| crystal | symmetry | case | functional | remark | result | measured |
|---|---|---|---|---|---|---|
| β-Co | - | antiferromagnetic order between adjacent (111) planes | PBE | - | near-Fermi-level density of states (DOS, window half-width ≈ 0.4 eV) 2.119 states/eV per atom; maximum local spin moment 0.000 μ_B | Co (cubic close-packed (fcc), nanocrystalline, Fm-3m): ordered moment 1.8 μB (film, 21.6 nm, for Co, 300 K, SQUID magnetometry) |
| W₃MoS₂Te₆ | Pm | under biaxial strain of +1% in the (001) plane | PBEsol | - | near-Fermi-level density of states (DOS, window half-width ≈ 0.4 eV) 0.327 states/eV per atom | - |
| CaLi₉Co₂ | P6/mmm | - | LDA | - | near-Fermi-level density of states (DOS, window half-width ≈ 0.4 eV) 0.807 states/eV per atom; spin polarisation in the vicinity of the Fermi level -39.04 %; maximum local spin moment 1.125 μ_B | - |
| Mo₂Cu | P3̄m1 | with the lattice vectors of Co₂Cu | PBEsol | - | near-Fermi-level density of states (DOS, window half-width ≈ 0.4 eV) 0.771 states/eV per atom | - |
| Na3Fe3GeO8 | P2/m | - | PBEsol | doubtful | near-Fermi-level density of states (DOS, window half-width ≈ 0.4 eV) 0.547 states/eV per atom; maximum local spin moment 3.670 μ_B | - |
| ZnTiH₆ | Imma | - | PBEsol | - | near-Fermi-level density of states (DOS, window half-width ≈ 0.4 eV) 0.309 states/eV per atom; spin polarisation in the vicinity of the Fermi level 6.22 %; maximum local spin moment 0.303 μ_B | - |
| Ta₂W₂Se₅Te₃ | P3m1 | - | PBE | doubtful | near-Fermi-level density of states (DOS, window half-width ≈ 0.4 eV) 0.439 states/eV per atom | - |
| spinel Mg₂VO₄ | - | spin-paired calculation | PBE+U | doubtful: the average over energy may be far from the value at the Fermi level itself, and can even change the other way | near-Fermi-level density of states (DOS, window half-width ≈ 0.4 eV) 0.602 states/eV per atom | - |
| MnFePtNi₉ | P3m1 | under biaxial strain of -2.4% in the (0001) plane | PBE | - | near-Fermi-level density of states (DOS, window half-width ≈ 0.4 eV) 1.079 states/eV per atom; spin polarisation in the vicinity of the Fermi level -34.09 %; maximum local spin moment 3.171 μ_B | - |
| Hg₄Sn₂S₅Te | P3m1 | - | r²SCAN+D3(BJ) | - | near-Fermi-level density of states (DOS, window half-width ≈ 0.4 eV) 0.235 states/eV per atom | - |
| CoPdSi4 | R-3m | -1% uniaxial strain along [0001] | r2SCAN | doubtful: the average over energy may be far from the value at the Fermi level itself, and can even change the other way | near-Fermi-level density of states (DOS, window half-width ≈ 0.4 eV) 0.208 states/eV per atom | - |
| W₂Ti₂S₃Se₅ | Pm | - | PBE+D3(BJ) | - | near-Fermi-level density of states (DOS, window half-width ≈ 0.4 eV) 0.562 states/eV per atom | - |